Simulation summary

PtCo3N (space group Pm-3m) (+2% biaxial strain in the (001) plane, other dimensions held) was studied in PBEsol+DMFT, where its theoretical band gap equals 0.00 eV.
Within DD-r2SCANH, AlMgTlI2Br4 (space group C2) is found to have a theoretical band gap of 5.12 eV.
In2S3 (space group C2/m) (+3% biaxial strain in the (001) plane, other dimensions held) was studied in HSE, where its theoretical band gap equals 1.83 eV. Measurements on unstrained In2S3 (beta, tetragonal, I41/amd) find a band gap of 2.0 eV (single crystal, optical absorption).
Within LDA, CNH6F (space group R3m) is found to have a theoretical band gap of 6.06 eV.
Within LAK, RhPtHf4 (space group P4/mmm) is found to have a theoretical band gap of 0.00 eV.
CuSeO3 (space group P-1) (on the lattice of AgSeO3) was studied in HSE06+D3(BJ), where its theoretical band gap equals 2.75 eV. In the lab, unstrained CuSeO3 (phase not stated) shows a band gap of 3.9 eV.
Within HSE12s, InTi2N (space group R-3m) is found to have a theoretical band gap of 0.00 eV. When InTi2N (Cr2AlC type, P63/mmc) is measured, the band gap is 0 eV (a metal, no gap).
AlScN2 (space group P3m1) (-1.6% biaxial strain in the (0001) plane) was studied in TASK, where its theoretical band gap equals 3.96 eV.
Within HSEsol, CuTaGeSi (space group P4/nmm) (on the lattice of HfCuGeSi) is found to have a theoretical band gap of 0.00 eV.
Pt3W (space group I4/mmm) was studied in HISS, where its theoretical band gap equals 0.00 eV.
Al2GaN3 (space group P4/nmm) was studied in BLYP, where its theoretical band gap equals 1.79 eV. Measurements on Al2GaN3 (alloy, P63mc) find a band gap of 4.87 eV (film, optical transmittance and reflectance).
SnSi3 (space group R-3m) was studied in HSE12s, where its theoretical band gap equals 0.62 eV.
Within OFR2, GeSc2STe3 (space group R3m) (+1% biaxial strain in the (0001) plane) is found to have a theoretical band gap of 0.00 eV.
Within HSE, DyCa2S3 (space group P-3m1) is found to have a theoretical band gap of 0.00 eV.
Ti2MnIn (space group Cmmm) was studied in HSE, where its theoretical band gap equals 0.00 eV.
B2NP (space group Pmn21) (at 6 GPa) was studied in r²SCAN, where its theoretical band gap equals 0.51 eV.
Within DD-r2SCANH, AlGaSrS4 (space group P4/nbm) is found to have a theoretical band gap of 4.55 eV.
AlB2-type TiB2 (space group P6/mmm) was studied in HSE, where its theoretical band gap equals 0.00 eV. As measured, TiB2 (P6/mmm) has a band gap of 0 eV (a metal, no gap).
Al2AsPSe6Te2 (space group P1) (on the lattice of Ga2AsPSe6Te2) was studied in r2SCAN50, where its theoretical band gap equals 3.10 eV.
Cu2Se (space group P43212) (on the lattice of Cu2S) was studied in vdW-DF3-opt1, where its theoretical band gap equals 0.17 eV. Measurements on unstrained Cu2Se (phase not stated) find a band gap of 1.2 eV (possibly direct).
Within HSE, PbHf3O8 (space group Immm) (-3% biaxial strain in the (001) plane) is found to have a theoretical band gap of 3.53 eV.
Ir5Si (space group Cmmm) (on the lattice of Co5Si) was studied in GGA-PBEsol, where its theoretical band gap equals 0.00 eV.
Sn6SiO8 (space group F-43m) was studied in HSE, where its theoretical band gap equals 2.25 eV.
Within HSEsol+SOC, NbO (space group Pm-3m) (+3% biaxial strain in the (110) plane, other dimensions held) is found to have a theoretical band gap of 0.00 eV. In the lab, unstrained NbO (Pm-3m) shows a band gap of 0 eV (a metal, no gap).
CsCuI2 (space group P4/nmm) was studied in HSE, where its theoretical band gap equals 1.76 eV.
SbNO (space group Cc) was studied in PBE0, where its theoretical band gap equals 3.48 eV.
Bi2SrO4 (space group R-3m) was studied in optB86b-vdW, where its theoretical band gap equals 2.40 eV.
Within LDA, KRbNa2S2 (space group P4mm) is found to have a theoretical band gap of 2.42 eV.
Zn5S3Te2 (space group C2) was studied in DD-r2SCANH, where its theoretical band gap equals 2.93 eV.
In2CuAsTe2 (space group I-4m2) was studied in vdW-DF2, where its theoretical band gap equals 0.00 eV.
GaNiFeTa (space group I-4m2) was studied in r²SCAN, where its theoretical band gap equals 0.00 eV.
Within r²SCAN, V6CuPd (space group Pm-3) is found to have a theoretical band gap of 0.00 eV.